We ran r²SCAN on InAlN2 [P4/mmm] and found that its frequency of the lowest Γ-point optical mode (negative values denote imaginary frequencies) is -146.0 1/cm. We ran GGA-PBE on rhombohedral Mg3O7Zn4 [R3m] ((11-20) biaxial strain, ε = -1%) and found that its volume per atom is 12.2 Å^3/atom. We ran GFN1-xTB (tight binding) on HfSi5C6 [P3m1] (remark: without LO-TO splitting) and found that its highest-frequency Γ mode without LO–TO splitting is 859 1/cm. When tetragonal ordered CsSnBr0.5Cl2.5 [I4/mmm] is calculated with r²SCAN, the ρ is 3.583 g/cc, the mean NN distance is 3.024 angstrom, the unit cell dimension a is 7.862 angstrom, the length of lattice vector c is 11.40 angstrom and the ⟨dNN⟩ (Sn site, 6-fold coordination) is 2.804 angstrom. We ran GW (G0W0 from PBE) on tetragonal silicon disulfide (SiS2) [I-42d] (at the lattice parameters of GeS2) and found that its calculated minimum direct band gap is 4.775 eV. When orthorhombic GeO4Ti [Cmmm] (5 GPa) is calculated with GGA-PBEsol (remark: without LO-TO splitting), the highest-frequency Γ mode without LO–TO splitting is 825 1/cm. We ran GGA-PBE on rutile GeO2 [P42/mnm] (+2.25% biaxial strain in the (110) plane) (remark: without LO-TO splitting) and found that its highest-frequency Γ mode without LO–TO splitting is 752 1/cm. As measured, unstrained GeO2 (rutile-type, P42/mnm) has a highest zone-centre phonon of 873 cm⁻¹ (300 K, micro-Raman spectroscopy). We ran PBE0 on trigonal CuTe2Y [P3m1] ((10-10) biaxial strain, ε = -1.2%) and found that its calculated band gap is 1.65 eV. Measurements on unstrained CuTe2Y (low-temperature trigonal, P-3m1) find a band gap of 0.6 eV (ceramic). We ran GGA-PBEsol on Al2Te3 [R-3c] and found that its ρ is 5.494 g/cc, its mean NN distance is 2.748 angstrom, its unit cell dimension a is 6.969 angstrom, its length of lattice vector c is 18.83 angstrom and its ⟨dNN⟩ (Te site, 4-fold coordination) is 2.783 angstrom. Experiment gives Al2Te3 (hexagonal) a density of 4.5 g/cm³ (298 K). When tetragonal CGePbSn [P-4m2] ((001) biaxial strain, ε = -2.4%) is calculated with GGA-PBE, the volume per atom is 23.7 Å^3/atom. We ran PET-OMAD-S (machine-learned potential) on Ruddlesden–Popper O7Sr3Ti2 [I4/mmm] ((001) biaxial strain, ε = +2%) and found that its strain energy is 8.875 meV/atom and its average in-plane normal stress (+ tensile, − compressive) is 5.335 GPa. We ran LDA on orthorhombic CoFe2Pd [Amm2] and found that its total magnetic moment per atom is 1.84 Bohr magnetons per atom. When a nanosheet of Bi2CdS4 is calculated with LDA, the E_vac − E_VBM is 6.56 eV. When half-Heusler BiNiY [F-43m] is calculated with GW (G0W0 from PBEsol), the calculated minimum direct band gap is 1.080 eV. We ran PBE+D3(BJ) on hexagonal S4VW [P-6m2] ((0001) biaxial strain, ε = -1%) and found that its DOS near EF (about ±0.2 eV) is 0.322 states/eV per atom, its near-EF spin polarization is -31.02 % and its maximum local spin moment is 0.580 Bohr magnetons. When Pb4SeSTe2 [P2/m] is calculated with GGA-PBEsol, the G_Hill is 28.68 GPa, the VRH Young's modulus is 72.29 GPa, the ν_VRH is 0.260, the speed of sound (longitudinal, polycrystalline) is 3.275 km s⁻¹ and the vt (polycrystal) is 1.865 km s⁻¹.